* barium zinc tin silicide Ba$_{2}$Zn$_{4}$Sn$_{3}$Si in P4mm: r²SCAN volume 24.6 Å³/atom
* Al$_{2}$Pd$_{5}$U in I4/mmm, No. 139: r²SCAN formation energy -0.79 eV/atom
* zinc indium tin antimonide ZnIn$_{2}$SnSb$_{4}$ in I-42m: HSE06+D3 magnetic moment 0.00 μB/atom
* 1T-VS$_{2}$ in P-3m1: r2SCAN+rVV10 elongation of the equilibrium shape 1, flatness of the equilibrium shape 2.18, share of the equilibrium shape on its main form of face 40 %, mean surface energy of the equilibrium shape 0.35 J/m², formation energy of a 5 nm particle -0.983 eV per atom, sphericity of the equilibrium shape 0.85
* B$_{16}$As$_{8}$P$_{7}$N in I-4: r2SCANh volume 12.1 Å³/atom
* calcium palladium germanide CaPd$_{5}$Ge$_{2}$ in I4/mmm: r²SCAN bulk modulus 117 GPa
* UFeAl$_{2}$ intermetallic in Cmcm, (112) slab: r²SCAN adsorption energy of F by r2SCAN -2.131 eV
* Zn$_{2}$GeSiN$_{4}$ in P2$_{1}$: HSE computed band gap 4.18 eV
* HfZrN2 in R-3m, (10-17) surface: GGA-PBEsol work function 2.81 eV
* MnNiAl$_{2}$ intermetallic in I4/mmm: r²SCAN mean energy of a set of vacancies 0.36 eV
* barium copper telluride BaCuTe$_{2}$ in P4/nmm, (113) slab: r2SCAN+rVV10 work function 4.61 eV
* magnesium indium rhenium fluoride Mg$_{7}$In$_{8}$ReF$_{40}$ in P-1: r²SCAN shear modulus 37 GPa, Young's modulus 95 GPa
* FeCo intermetallic in Fd-3m: r²SCAN bulk modulus 199 GPa [expt.: FeCo (Pm-3m): bulk modulus = 188 GPa (300 K)]
* Rb2SrNb2O7 in I4/mmm: r²SCAN magnetic moment 0.00 μB/atom
* bismuth nickel oxide Bi$_{2}$NiO$_{6}$ in P4$_{2}$/mnm: r2SCAN+rVV10 density 8.51 g/cm³, energy above competing phases 57 meV/atom, cohesive energy 4.05 eV/atom
* monoclinic BaSi$_{2}$O$_{5}$: HSE computed least direct gap 6.57 eV, computed band gap with spin-orbit coupling 6.57 eV